Computed values

Within HSE06@PBE, Mg3ZnTe4 in Cmmm (+3% uniaxial strain along [001]) is found to have a calculated band gap of 0.70 eV.
Within DFT (r2SCAN), Sc2CO5 in Imm2 is found to have a calculated band gap of 2.68 eV.
ZnAl in R-3m (+3% biaxial strain in the (0001) plane) was studied in DFT (PBE), where its calculated band gap equals 0.00 eV.
Within GW (G0W0@PBE), wurtzite LiBr in P63mc is found to have a calculated band gap of 7.35 eV. Experimentally, LiBr (Fm-3m) has a band gap of 7.6 eV.